Benchmark for alpha-ZnP2O6 (C2/c)

Volume. Experiment gives 11.31 Å³/atom (diffraction). Calculations give 11.19 Å³/atom with r²SCAN+rVV10, 11.59 Å³/atom with HSE06, 11.3 Å³/atom with r²SCANh and 11.36 Å³/atom with r²SCAN.